DFT results

Calculations on TaReSi4 (P4/mmm) with r2SCAN meta-GGA yield a modulus of rigidity of 171 GPa and an elastic modulus (E) of 407 GPa.
Calculations on rocksalt PbSe with r2SCAN+rVV10 yield a modulus of rigidity of 31 GPa and an elastic modulus (E) of 77 GPa. Experimentally, it has a shear modulus of 26.2 GPa (isotropic average of measured elastic constants) and a Young's modulus of 64.3 GPa (polycrystal, PECS sintered, resonant ultrasound spectroscopy).